{"compound": "CsAgPtF6", "space_group": "P312", "system": "in the unit cell of RbAgPtF6", "method": "TASK", "remark": "doubtful", "conduction-band effective mass [m_0]": 4.13}
{"compound": "1T-TiSe2", "system": "uniaxial [11-20] strain of +1.5%, laterally clamped", "expt.": "unstrained TiSe2 (1T, normal state (1x1x1), P-3m1): band gap = 0.08 eV (300 K, ARPES)", "method": "HSE06+D3(BJ)", "theoretical bandgap energy [eV]": 0.00}
{"compound": "CuPtNi2Al2", "space_group": "Amm2", "method": "HSE06", "B0 [GPa]": 171}
{"compound": "Sr6Ga2O", "space_group": "Fm-3m", "method": "MACE-MPA-0 (machine-learned potential)", "remark": "without LO-TO splitting", "highest Γ-point phonon frequency [cm^-1]": 220}
{"compound": "RhRu7", "space_group": "Fm-3m", "method": "LDA", "cell volume per atom [Å^3/atom]": 13.2}
{"compound": "Hf2Sn3S6Se4", "space_group": "P3m1", "system": "under an applied pressure of 1 GPa", "method": "HSE06+D3", "theoretical bandgap energy [eV]": 1.36}
{"compound": "Ga2TeSe4", "space_group": "I4/m", "method": "HSE06", "theoretical lowest direct band-gap energy E_dir [eV]": 2.543, "directional harmonic mean hole mass ⟨1/mh*⟩⁻¹ [m_0]": 1.123}
{"compound": "Mn2Ir", "space_group": "C2/m", "system": "under an applied pressure of 6 GPa", "method": "r2SCAN", "DOS near EF (about ±0.2 eV) [states/eV per atom]": 0.941}